First-principles data

Compound  Symmetry  Case  Method  Remark  Atomic volume [Å3/atom]  expt.
orthorhombic LaO4Y2  #63  biaxially strained by -1.5% in the (001) plane  DFT (PBEsol)  -  14  -
tetragonal Ga8RuU2  #123  -  DFT-LDA  not the ground state; doubtful  17  volume 18.53 Å³/atom (diffraction)
hexagonal SeTi  #187  -  GFN1-xTB (tight binding)  -  18  SeTi (P63/mmc): volume 17.06 Å³/atom (diffraction)
Pb4Rh2Au2CN  I4/mmm  -  DFT (PBEsol)  -  20  -